Computed values

## rhombohedral Pb<sub>4</sub>SnSe<sub>2</sub>Te<sub>3</sub> (space group R3m, No. 160)
MACE-MPA-0 (machine-learned potential) results
remark: without LO-TO splitting
top zone-centre optical mode: 151 cm^-1

## trigonal Ca<sub>2</sub>Ga<sub>2</sub>S<sub>5</sub> (space group P-3m1, No. 164)
rVV10 results
bulk modulus B: 42 GPa

## tetragonal Ca<sub>4</sub>CoCuAg<sub>2</sub>N<sub>2</sub> (space group I4/mmm, No. 139), on the lattice of Sr4CoCuAg2N2
DFT-PBEsol results
near-Fermi-level density of states (DOS, window half-width ≈ 0.2 eV): 0.539 states/eV per atom
spin polarization near the Fermi level: -14.56 %
highest spin magnetic moment among all atomic sites: 0.921 μ_B

## orthorhombic Ba<sub>2</sub>CuNiGe<sub>6</sub> (space group Amm2, No. 38), at 4 GPa
DFT-r2SCAN results
distance from Ge to its farthest first-shell neighbor: 2.703 angstrom
ΔV/V: -4.958 %

## Sc3Sb2Te (space group P-3m1)
DFT-PBEsol results
average volume per atom: 24.5 Å³/atom

## cubic Sr<sub>2</sub>Cu (space group Fm-3m, No. 225), on the lattice of Sr2Rh
rev-vdW-DF2 results
mean Fermi speed: 3.760 10⁵ m/s

## triclinic silver(II) hexafluoroantimonate (space group P-1, No. 2)
BEEF-vdW results
average volume per atom: 15.7 Å³/atom
expt.: volume 14.65 Å³/atom (diffraction)

## rock-salt strontium selenide (space group Fm-3m, No. 225)
DFT-PBEsol results
Poisson's ratio (Voigt–Reuss–Hill average): 0.235
longitudinal wave velocity of the polycrystalline aggregate: 4.262 km s⁻¹
transverse elastic wave velocity in the polycrystal: 2.508 km s⁻¹
Debye temperature from elastic constants: 267.1 K